Calculated properties

Crystal	Space group	Case	Theory	Remark	Result	lab value
LiVO₃ (lithium metavanadate)	Cm	-	LDA+U	-	directionally averaged hole effective mass (harmonic mean) 2.837 mₑ	-
K3Ta2NbO9	P-3m1	-	DSH+SOC	-	calculated electronic band gap 4.10 eV	-
SrBaAsI	R3m	-	DFT-r2SCAN	-	electron effective mass 0.45 mₑ	-
ScRbTe₂	R3̄m	-	DFT-PBEsol	-	electron effective mass 0.58 mₑ	-
Al₅InN₆	P31m	-	DFT-r2SCAN	-	volume per atom 11.1 Å³ per atom	-
BiSc₂NaO₆	R3	under an applied pressure of 16 GPa	DFT-r2SCAN	-	calculated electronic band gap 2.65 eV	-
MgZr₃	Pmmm	lattice parameters set to Zr₃Zn values	DFT-HSE06	-	mean density of states in a window of roughly ±0.2 eV centred on E_F 0.742 states/eV per atom	-
AuTa	Cmcm	-	DFT-r2SCAN	-	calculated electronic band gap 0.00 eV	-
Cu₂MgSiSe₄	Pmn2₁	[010], [100] shear strain component = +6.75%	DFT-r2SCAN	-	wavenumber of the lowest-lying optical phonon at the Brillouin zone centre (negative if imaginary) 45.54 cm^-1	-
RhTiZr₂	P4/mmm	-	GAM	-	wavenumber of the lowest-lying optical phonon at the Brillouin zone centre (negative if imaginary) 123.0 cm^-1	-
alpha-germanium telluride	R3m	ε = +1% along [11̄00], all other strain components zero	GLLB-SC	-	calculated minimum direct band gap 1.093 eV	-
SrRh3Ga2	P6/mmm	-	DFT-r2SCAN	-	E_f -0.70 eV per atom	-
A15 trivanadium silicide	Pm3̄n	+0.8% uniaxial deformation along [111]	MACE-MPA-0 (machine-learned potential)	without LO-TO splitting	top zone-centre optical mode 304 cm^-1	-
TaRbF₃	Pm3̄m	biaxial ε_∥ = -1.5%, (001) plane	DFT-r2SCAN	doubtful	strain energy 2.083 meV atom⁻¹	-
Tl₅Br₃I₂	C2/m	-	DFT-r2SCAN	-	electron effective mass 0.30 mₑ	-
BaTa₂O₆ (barium metatantalate)	P3̄1m	-	DFT-PBEsol	-	directionally averaged hole effective mass (harmonic mean) 1.057 mₑ; G_H 38.18 GPa; Hill Young's modulus E_H 101.1 GPa; elastic modulus C11 220.1 GPa; elastic modulus C12 118.5 GPa	-
As4Se3Te3	Cm	-1% biaxial strain in the (100) plane	M08-SO	-	calculated electronic band gap 2.45 eV	unstrained As2Se1.5Te1.5 (alloy, amorphous): optical gap = 0.94 eV (optical absorption edge)
Mo₂Ta₂CN	Imm2	-	DFT-HSE06	-	calculated electronic band gap 0.00 eV	-
Ni₂MnSc	P4/mmm	-	DFT-HSE06	-	calculated electronic band gap 0.00 eV	-
LuScO2S	P4mm	-	DFT-HSE06	-	calculated electronic band gap 4.28 eV	-
Ga₂In₅As₇	I4̄m2	-	DFT-PBEsol	-	volume per atom 26.6 Å³ per atom	-
InGaB2N3Sb	Cm	-	DFT-r2SCAN	-	mean density of states in a window of roughly ±0.2 eV centred on E_F 0.165 states/eV per atom	-
NaRhGa	P4/nmm	-	DFT-HSE06	-	wavenumber of the lowest-lying optical phonon at the Brillouin zone centre (negative if imaginary) 107.7 cm^-1	-
GeHfO₄	Cmmm	-	DFT-PBEsol	-	electron effective mass 0.34 mₑ	-
LuH₂Cl	R3̄m	-	r2SCAN+D3(BJ)	-	volume per atom 13.3 Å³ per atom	-
Al₃Ga₂As₅	Cm	-1.6% uniaxial deformation along [100]	DFT-r2SCAN	without LO-TO splitting	top zone-centre optical mode 377 cm^-1	-
Al₃InPSb₃	R3m	-	DFT-PBEsol	-	E_f -0.16 eV per atom	-
SrAuSi3	I4mm	-	DFT-r2SCAN	-	density 6.318 g cm⁻³; mean nearest-neighbor separation 2.672 Å; length of lattice vector a 4.408 Å; lattice parameter c 9.977 Å; mean distance between the Si site and its first-shell neighbors 2.527 Å	a = 4.409, c = 9.947 Å
InZn₂LiO₄	I4̄2m	-	DD-RSH-CAM	-	calculated minimum direct band gap 4.125 eV	-
Al₂GaPAs₂	I4̄m2	-	DFT-PBEsol	without LO-TO splitting	top zone-centre optical mode 413 cm^-1	-
HgCdSr₄As₄	Cm	biaxial ε_∥ = +1%, (001) plane	PET-OMat-S (machine-learned potential)	-	volume per atom 29.8 Å³ per atom	-
Cu₃Ni₂Al	P6/mmm	-	HSE12s	-	calculated electronic band gap 0.00 eV	-